Crystal; Space group; Case; Theory; Remark; Result; measured
monoclinic Fe₃Pt₆MnNi₂; C2/m; -; r2SCAN meta-GGA; not the ground state; mean atomic volume 14 A^3/atom; -
tetragonal ordered Rb₁.₅K₀.₅S; P-4m2; -; DFT (PBEsol); -; heat of formation -1.0 eV/atom; -
orthorhombic CdZn₂S₂Se; C222; -; HSE06 hybrid DFT; -; longest Cd–neighbour distance in the first coordination sphere 2.572 Å; -
ScNbV4; F-43m; -; WC; -; heat of formation 0.1 eV/atom; -
orthorhombic Ga₄AlP₄Sb; Imm2; -; DFT (PBEsol); -; bulk modulus 76 GPa; -
rhombohedral AuZn₂Ga; R3m; -; r2SCAN meta-GGA; -; mean atomic volume 17 A^3/atom; -
orthorhombic Ba₂ZnO₃; Immm; -; HSE12s; -; computed smallest direct gap 2.321 eV; -
cubic ordered Mg₀.₇₅Cd₀.₂₅Te; P-43m; -1.5% [111] uniaxial strain, lateral dimensions fixed; DFT-LDA; -; computed smallest direct gap 1.631 eV; Mg0.75Cd0.25Te (alloy, F-43m): band gap 2.8 eV (film)
Co2RuSn; Fm-3m; -; RPA@PBEsol; doubtful: it includes the strain energy of another functional's geometry; heat of formation 0.1 eV/atom; -
tetragonal Mg₅Sc₃; I4/mmm; -; DFT (PBEsol); -; "lowest zone-centre optic mode frequency (negative when imaginary) 123.5 cm^-1; phonon-limited basal-plane resistivity at 300 K 40.29 μΩ cm; phonon resistivity ρph parallel to c at T = 300 K 27.36 μΩ cm; EPC constant λ 0.270; electron MFP at 300 K 5.719 nm"; -
trigonal Ba₂SH₂; P-3m1; -; r2SCAN meta-GGA; -; harmonic mean of the directional hole effective masses 0.721 m0; -
monoclinic Ta₆C₅; C2/m; (001) biaxial strain, ε = -1%; SevenNet-l3i5 (machine-learned potential); -; "E(ε) − E(0) 2.518 meV per atom; mean in-plane stress (negative in compression) -3.327 GPa"; -
M'-type LuTaO₄; -; -; DFT (PBEsol); -; "Hill-averaged shear modulus GH 70.92 GPa; Young's modulus (Voigt–Reuss–Hill average) 183.4 GPa; largest normal-mode wavenumber at the simulation cell's Brillouin-zone center 806.8 cm^-1; Poisson's ratio from the Hill-averaged bulk and shear moduli 0.293; polycrystalline longitudinal sound velocity 4.961 km s⁻¹; vt (polycrystal) 2.683 km s⁻¹"; -
AgLiTe; Pnma; on the lattice of NaLiTe; HSE06 hybrid DFT; -; computed VBM–CBM gap 1.6 eV; -
NiGeF6; R-3; -; HSE06 hybrid DFT; -; "harmonic mean of the directional hole effective masses 6.555 m0; max. atomic spin moment ms 1.814 μB"; -
triclinic Ca₆Al₃GaAs₈; P1; -; DFT (PBEsol); -; bulk modulus 53 GPa; -
orthorhombic Cu₂SnS₃; Imm2; -; HSE12; -; mean atomic volume 20 A^3/atom; Cu2SnS3 (Cc): volume 20.06 Å³/atom (293 K, diffraction)
tetragonal PbSiS₄; I-4; -; mTASK; -; harmonic mean of the directional hole effective masses 0.857 m0; -
tetragonal LiCd₂GaS₄; I-42m; (001) biaxial strain, ε = +1.5%; HSE03; -; mean atomic volume 23 A^3/atom; -
monoclinic Zn₂HgAsI₃; Pm; (010) biaxial strain, ε = +0.8%; OFR2; -; computed smallest direct gap 0.900 eV; -
tetragonal ordered Sn₀.₅Ge₀.₂₅Si₀.₂₅; P-4m2; -; DFT (PBEsol); -; computed VBM–CBM gap 0.0 eV; -
trigonal Cd₂Mg₂SeTe₃; P3m1; -; r2SCAN meta-GGA; -; "lowest zone-centre optic mode frequency (negative when imaginary) 25.04 cm^-1; mean electronic dielectric constant ε∞ 5.861; n∞ (orientational average) 2.421"; -
BaCdPt2Ga; I-4m2; -; r2SCAN meta-GGA; without LO-TO splitting; top zone-centre optical mode 162 cm^-1; -
monoclinic Sr₂Ag₃In; Cm; -; HSE06 hybrid DFT; doubtful: it includes the strain energy of another functional's geometry; heat of formation -0.3 eV/atom; -
MgBeZn2Te4; R3m; -; PET-OMAD-S (machine-learned potential); -; "elastic constant C44 17.27 GPa; Poisson's ratio from the Hill-averaged bulk and shear moduli 0.307; polycrystalline longitudinal sound velocity 3.819 km s⁻¹; vt (polycrystal) 2.016 km s⁻¹; ΘD (elastic) 221.7 K"; -
γ-TeO₂; -; -; HISS; -; computed VBM–CBM gap 4.9 eV; TeO2 (α, P41212): optical gap 3.75 eV
orthorhombic ScHf₂N; Cmmm; -; r2SCAN meta-GGA; -; "density of states N(E) averaged over approximately EF ± 0.2 eV 0.680 states/eV per atom; Fermi velocity averaged over the Fermi surface 3.681 10⁵ m/s; free-carrier plasma energy averaged over all directions 4.120 eV; ρ × λ (directional average) 12.15 10⁻¹⁶ Ω m²"; -
RhAl3; Cmcm; -; r2SCAN meta-GGA; -; "mass per unit volume 5.158 g/cc; average nearest-neighbor distance 2.555 Å; unit cell dimension a 2.987 Å; lattice parameter b 9.497 Å; c lattice constant 8.345 Å; minimum distance from Rh to any other atom 2.548 Å"; -
SrLaPd2; P4/mmm; -; GAM; -; "density of states N(E) averaged over approximately EF ± 0.2 eV 0.735 states/eV per atom; Hill-averaged shear modulus GH 18.02 GPa; Young's modulus (Voigt–Reuss–Hill average) 47.00 GPa; elastic constant C11 67.69 GPa; elastic constant C12 29.15 GPa; elastic constant C13 23.67 GPa"; -
orthorhombic Al₂Se₂Te; Immm; -; r2SCAN meta-GGA; -; mean atomic volume 24 A^3/atom; -
hexagonal Cu₃Sn; P6₃/mmc; (11-20) biaxial strain, ε = -1.5%; PET-MAD-S 1.6 (machine-learned potential); -; "E(ε) − E(0) 2.937 meV per atom; mean in-plane stress (negative in compression) -2.256 GPa"; -
orthorhombic Hf₂Ti₂CN; Cmmm; -; WC; -; density of states N(E) averaged over approximately EF ± 0.2 eV 0.549 states/eV per atom; -